Calculated properties

At the rev-vdW-DF2 level, stibnite-type Bi2S3 shows an electron band mass of 0.50 m_0. Experiment gives it an electron mass of 0.76 m_e (polycrystal, 3.4e+19 carriers per cm³, 295 K).